Calculated properties

Within RPBE, BaPbZrNbO6 (#139) (remark: doubtful: it includes the strain energy of another functional's geometry) is found to have a formation energy of -2.52 eV/atom.
Within DFT (PBE), the (0001) surface of hcp K (7.8 Å thick layer) (remark: doubtful) is found to have a mean distance to the nearest neighbour of 4.675 Å and a shortest distance between two atoms of 4.675 Å.
Within PET-MAD-S 1.6 (machine-learned potential), the (1 0 0) surface of Hf3Ge2 (#127) (7.1 Å thick layer) is found to have a surface energy of 2.30 J/m2.
AlIn2GaN4 (#8) was studied in DFT (PBEsol), where its mean electron effective mass equals 0.10 m_e.
Within DFT (PBEsol), the (1 1 1) surface of fluorite CdF2 (#225) (9.5 Å thick layer) (remark: doubtful: it includes the strain energy of another functional's geometry) is found to have a surface energy of 0.61 J/m2.
SnPbGeSi3N8 (#6) was studied in DFT (PBE), where its mean distance from Sn to its 4 nearest neighbours equals 2.043 Å and its mean distance from Pb to its 4 nearest neighbours equals 2.121 Å.
Within DFT (PBEsol), a neutral titanium-site vacancy in Ti2CN (#166) (cell size N_atoms = 28) is found to have a density of states within about 0.4 eV of the Fermi level of 0.218 states/eV per atom.
In2Ga2AlP4As (#8) was studied in DFT (r2SCAN), where its hole mass (harmonic mean over directions) equals 0.242 m_e and its energy of mixing from Ga4AlP4As and In4AlP4As in the Cm structure equals 15.70 meV/atom.
Li4Si3GeO10 (#1) was studied in HSE06@PBE, where its calculated band gap equals 6.63 eV.
A neutral phosphorus-site vacancy in Al3PAs2 (#119) (cell size N_atoms = 30) was studied in B3LYP, where its calculated widest gap near the Fermi level equals 1.572 eV and its calculated gap between filled and empty levels equals 0.000 eV.
CaZn2P2 (P-3m1) was studied in DFT (r2SCAN), where its lattice constant a equals 4.012 Å, its lattice constant c equals 6.819 Å, its density equals 4.066 g/cm³, its mean distance to the nearest neighbour equals 2.524 Å and its shortest distance between two atoms equals 2.421 Å. In the lab, it shows a = 4.038, c = 6.836 Å (trigonal P-3m1 Zintl phase, powder X-ray diffraction refinement).
Sc2In4O9 (#8) was studied in DFT (PBEsol), where its hole mass (harmonic mean over directions) equals 1.222 m_e and its energy of mixing from In2O3 and Sc2O3 in the C2/m structure equals 17.01 meV/atom.